DFT results

## Hf$_{5}$NbIn$_{2}$ intermetallic (I4/mmm)
DFT-PBEsol results
lowest zone-centre optic mode frequency (negative when imaginary): 74.05 1/cm

## strontium gadolinium oxide (Sr$_{2}$GdO$_{4}$) (Pbam), (100)-oriented surface, 12.2 Å slab
DFT-HSE06 results
remark: doubtful: it includes the strain energy of another functional's geometry
surface energy per unit area: 1.24 J/m^2

## KCdN$_{3}$O$_{6}$ (R3), neutral O$_\text{i}$ defect, 33 atoms per supercell
optB88-vdW results
calculated widest band gap in the vicinity of the Fermi level: 2.136 eV
calculated energy separation between the highest filled and lowest empty states: 2.136 eV

## tungsten nickel nitride (W$_{3}$Ni$_{2}$N) (P4$_{1}$32), neutral V$_\text{W}$ defect, 24 atoms per supercell
DFT-r2SCAN results
max. displacement of host atoms: 0.091 angstrom

## BaPtN (P42/mmc), Pb substituting for Pt, 1 in 8
WC results
D(E) averaged from about 0.4 eV below to about 0.4 eV above E$_{F}$: 0.406 states/eV per atom

## CoCuC8N12 (Cmmm)
DFT-HSE06 results
remark: not the ground state; doubtful: the run may have ended in a false, metastable or unconverged electronic or spin state
net magnetic moment μ: 0.05 μ_B/atom

## MoSi2-type Ti$_{2}$Pd
DFT-PBEsol results
average volume per atom: 15.5 Å³/atom
measured: volume = 16.00 Å³/atom (diffraction)

## Pb$_{2}$CdO$_{2}$Cl$_{2}$ (C2/m), 2D form, 2 monolayers
optB88-vdW results
conduction band minimum below the vacuum level: 3.27 eV

## La$_{2}$SbSe(11$\bar{2}$0) slab (R$\bar{3}$m), 11.1 Å slab
DFT-PBEsol results
surface energy per unit area: 0.99 J/m^2

## lanthanum yttrium germanide (LaYGe$_{3}$) (Cmcm), (001)-oriented surface, 4.0 Å slab
DFT-r2SCAN results
work function Φ: 3.90 eV

## vanadium niobium oxide (VNbO$_{4}$) (Cmm2), (100)-oriented surface, 9.9 Å slab
DFT-HSE06 results
net magnetic moment μ: 0.23 μ_B/atom

## yttrium cobalt bromide (Y$_{6}$CoBr$_{10}$) (P$\bar{1}$), (010)-oriented surface, 8.0 Å slab
DFT-r2SCAN results
conduction band minimum below the vacuum level: 3.62 eV

## Y5Sn3 (P63/mcm), La substituting for Y (15-fold site), 1 in 20
DFT-r2SCAN results
lattice parameter a: 8.984 angstrom
unit cell dimension c: 6.616 angstrom
⟨d⟩ from the doped site to its 15 NNs: 3.721 angstrom
relative change in mean atomic volume: 1.027 %

## NbRhCoGa intermetallic (F$\bar{4}$3m)
PBEsol+DMFT results
maximum long-time d-shell magnetic moment in the paramagnetic phase: 1.285 μB
instantaneous d-shell moment (maximum over sites): 1.700 μB

## Zr$_{6}$N$_{5}$O (C2/m)
DFT-HSE06 results
average volume per atom: 11.9 Å³/atom

## sodium silver thallium fluoride (NaAgTl$_{2}$F$_{6}$) (R3), In$_\text{Tl}$ defect (6-fold site), substituted fraction x = 1/6
r²SCAN50 results
calculated widest band gap in the vicinity of the Fermi level: 6.718 eV
calculated energy separation between the highest filled and lowest empty states: 6.718 eV

## RuPt$_{5}$Pd$_{4}$ intermetallic (P4/mmm), (101)-oriented surface, 10.8 Å slab
vdW-DF results
work function Φ: 4.95 eV

## strontium rhodium arsenide (SrRh$_{2}$As$_{2}$) (I4/mmm), (101)-oriented surface, 11.4 Å slab
DFT-r2SCAN results
surface energy per unit area: 0.86 J/m^2

## Co2AgCu (I4/mmm)
EAM (force field) results
remark: doubtful: it relaxed to a cell whose proportions differ from the given one's by over 8%
shear modulus (VRH average): 38.97 GPa
Hill Young's modulus E$_{H}$: 107.0 GPa
C$_{11}$: 160.2 GPa
C$_{12}$: 133.3 GPa
C$_{13}$: 124.4 GPa
C$_{33}$: 177.1 GPa

## tantalum molybdenum nitride (TaMoN$_{2}$) (P$\bar{6}$m2), (11$\bar{2}$0)-oriented surface, 4.3 Å slab
optB88-vdW results
work function Φ: 3.90 eV

## cesium potassium vanadium chloride (Cs$_{2}$KVCl$_{6}$) (Fm$\bar{3}$m)
DFT-PBEsol results
lattice parameter a: 10.59 angstrom

## ZrTiPd intermetallic (P4/nmm)
EAM (force field) results
remark: doubtful: it relaxed to a cell whose proportions differ from the given one's by over 8%
shear modulus (VRH average): 27.29 GPa
Hill Young's modulus E$_{H}$: 76.61 GPa
C$_{11}$: 138.6 GPa
C$_{12}$: 129.3 GPa
C$_{13}$: 128.4 GPa
C$_{33}$: 142.2 GPa

## silver bismuth oxide (Ag$_{2}$BiO$_{3}$) (Pnn2)
DFT-HSE06 results
remark: doubtful
calculated widest band gap in the vicinity of the Fermi level: 1.603 eV
measured: optical gap = 1.25 eV (roughly, at an unstated temperature, by spectroscopic ellipsometry, on a polycrystal)

## CoCu (R-3m), Au substituting for Cu (next to 3 Co and 9 Cu), 6.25% Au
DFT-r2SCAN results
D(E) averaged from about 0.4 eV below to about 0.4 eV above E$_{F}$: 0.576 states/eV per atom
spin polarization around the Fermi energy: -53.33 %
cell spin magnetic moment: 29.29 μB
highest spin moment of any atom: 1.933 μB

## Co$_{2}$NiAl$_{3}$ intermetallic (P3m1), (11$\bar{2}$0)-oriented surface, 6.7 Å slab
DFT-HSE06 results
remark: doubtful
work function Φ: 4.16 eV

## CsH2N (P21/m), (110) surface, 9.6 Å film
TASK results
remark: doubtful: the result may have an error that comes from the set-up or the analysis
calculated E$_{g}$: 2.72 eV

## rubidium gadolinium telluride (RbGdTe$_{4}$) (P4/nbm), (100)-oriented surface, 6.8 Å slab
DFT-HSE06 results
conduction band minimum below the vacuum level: 3.71 eV

## HfPdAgAl intermetallic (F$\bar{4}$3m), Pb$_\text{Al}$ defect, substituted fraction x = 1/8
DFT-HSE06 results
D(E) averaged from about 0.4 eV below to about 0.4 eV above E$_{F}$: 0.283 states/eV per atom

## Pd8NiPt3 (P1)
SevenNet-l3i5 (machine-learned potential) results
compression modulus: 181 GPa

## yttrium ruthenium cobalt silicide (Y$_{2}$RuCoSi$_{2}$) (P$\bar{4}$m2), neutral H$_\text{i}$ defect, 24 atoms per supercell
r²SCAN+rVV10 results
D(E) averaged from about 0.4 eV below to about 0.4 eV above E$_{F}$: 0.487 states/eV per atom

## KEuPdO3 (C2/m)
DFT-r2SCAN results
highest spin moment of any atom: 6.127 μB

## La$_{3}$N$_{2}$S (P$\bar{3}$m1), neutral C$_\text{i}$ defect, 24 atoms per supercell
AM05 results
D(E) averaged from about 0.4 eV below to about 0.4 eV above E$_{F}$: 0.229 states/eV per atom